DFT results

formula & symmetry & case & method & remark & result & measured \\
\hline
ilmenite NiTiO3 & - & - & TM & - & magnetic moment 0.0 μB/atom & saturation moment per atom 0.446 μB (in a saturating field, 1.5 K, pulsed-field magnetisation) \\
CaCuFeGe2 & I-4m2 & (001) biaxial strain, ε = +2.4% & PBEsol+DMFT & not the ground state & largest long-lived d-shell local moment in the paramagnetic state 1.622 μB; largest instantaneous d-electron local moment 2.193 μB & - \\
YV2Al4 & I4/mmm & - & MACE-MPA-0 (machine-learned potential) & - & lowest Γ-point phonon frequency excluding acoustic modes (imaginary reported as negative) 130.9 1/cm & - \\
HfTiNbSn & P4mm & (001) biaxial strain, ε = -1.6% & HISS & - & volume 19 Å³ per atom & - \\